First-principles data

La3Se4 (I-43d) was studied in LDA, where its enthalpy of formation equals -2.07 eV/atom. Experiment gives it a formation enthalpy of -1340 kJ/mol (298 K). CsSe3YZn (Cmcm, No. 63) was studied in r2SCAN+D4, where its calculated minimum direct band gap equals 2.64 eV. Experimentally, it has a band gap of 2.41 eV ((010) face, optical).